* Ga₅AlAs₄Sb₂ (#156): r2SCAN lattice parameter a 4.109 Å, unit-cell parameter c 20.36 Å, ρ 5.124 g cm⁻³, average nearest-neighbor distance 2.491 Å
* Hf2ZrVN4 (Pmmm), at 12 GPa: r2SCAN lattice parameter a 3.151 Å, unit cell dimension b 4.426 Å, unit-cell parameter c 6.199 Å, ρ 10.66 g cm⁻³, average nearest-neighbor distance 2.186 Å, smallest first-neighbour distance of vanadium 2.171 Å
* UCuAs₂ (#129): PBEsol lattice parameter a 3.905 Å, unit-cell parameter c 9.324 Å, ρ 10.54 g cm⁻³, average nearest-neighbor distance 2.667 Å; vs experiment: density = 10.04 g/cm³ (tetragonal)
* CaGa2Se2Te2 (Cccm): HSE06 lattice parameter a 6.557 Å, unit cell dimension b 10.93 Å, unit-cell parameter c 11.27 Å, ρ 4.874 g cm⁻³, average nearest-neighbor distance 2.604 Å, smallest first-neighbour distance of selenium 2.417 Å
* Ga₂Al₄As₅P (#156): r2SCAN lattice parameter a 3.977 Å, unit-cell parameter c 19.65 Å, ρ 4.029 g cm⁻³, average nearest-neighbor distance 2.431 Å
* RePd₆Au₂ (#12), +1% equibiaxial strain in (010): r2SCAN lattice parameter a 8.923 Å, unit cell dimension b 3.905 Å, unit-cell parameter c 8.429 Å, ρ 14.56 g cm⁻³, average nearest-neighbor distance 2.736 Å, smallest first-neighbour distance of palladium 2.720 Å
* HfSnO₄ (#115): r2SCAN lattice parameter a 3.560 Å, unit-cell parameter c 5.324 Å, ρ 8.889 g cm⁻³, average nearest-neighbor distance 2.031 Å, smallest first-neighbour distance of tin 2.038 Å, first-shell Sn bond distance (max.) 2.038 Å
* Ba₂Lu₂O₅ (#46), -0.75% equibiaxial strain in (100): r2SCAN lattice parameter a 16.70 Å, unit cell dimension b 6.276 Å, unit-cell parameter c 6.094 Å, ρ 7.326 g cm⁻³, average nearest-neighbor distance 2.252 Å, smallest first-neighbour distance of barium 2.662 Å
* Ge₃Si₆C (#160): r2SCAN lattice parameter a 3.761 Å, unit-cell parameter c 46.23 Å, ρ 3.506 g cm⁻³, average nearest-neighbor distance 2.241 Å
* BaNiPb₂ (#63), uniaxial [100] strain of -0.5%: r2SCAN lattice parameter a 4.930 Å, unit cell dimension b 18.93 Å, unit-cell parameter c 4.843 Å, ρ 8.969 g cm⁻³, average nearest-neighbor distance 2.870 Å, smallest first-neighbour distance of barium 3.613 Å
* Au₄Ag₃In₃Sn₂ (#160): PBEsol lattice parameter a 4.629 Å, unit-cell parameter c 43.31 Å, ρ 10.50 g cm⁻³, average nearest-neighbor distance 2.743 Å
* Nb₅Pb (#65), +1% equibiaxial strain in (010): r2SCAN lattice parameter a 4.724 Å, unit cell dimension b 13.70 Å, unit-cell parameter c 3.533 Å, ρ 9.755 g cm⁻³, average nearest-neighbor distance 2.842 Å, smallest first-neighbour distance of lead 2.950 Å
* C28H22O2S4 (P21/c), at 4 GPa: r2SCAN+D3(BJ) lattice parameter a 10.03 Å, unit cell dimension b 5.076 Å, unit-cell parameter c 19.88 Å, ρ 1.737 g cm⁻³, average nearest-neighbor distance 1.188 Å, smallest first-neighbour distance of carbon 1.075 Å; vs experiment: C28H22O2S4 (P21/c): a = 10.771, b = 5.514, c = 20.877 Å (single crystal, 293 K, single-crystal X-ray diffraction, on the paper's own axes)
* SnPb₅O₈ (#2): r2SCAN+rVV10 lattice parameter a 5.182 Å, unit cell dimension b 5.803 Å, unit-cell parameter c 8.316 Å, ρ 8.599 g cm⁻³, average nearest-neighbor distance 2.132 Å
* ScZr₅Co₆ (#71), ferromagnetic configuration: PBEsol lattice parameter a 4.427 Å, unit cell dimension b 6.263 Å, unit-cell parameter c 13.28 Å, ρ 7.711 g cm⁻³, average nearest-neighbor distance 2.695 Å
* Ga2AlAs3 (Cmc21): HSE06 lattice parameter a 4.005 Å, unit cell dimension b 20.78 Å, unit-cell parameter c 6.587 Å, ρ 4.740 g cm⁻³, average nearest-neighbor distance 2.453 Å, smallest first-neighbour distance of arsenic 2.451 Å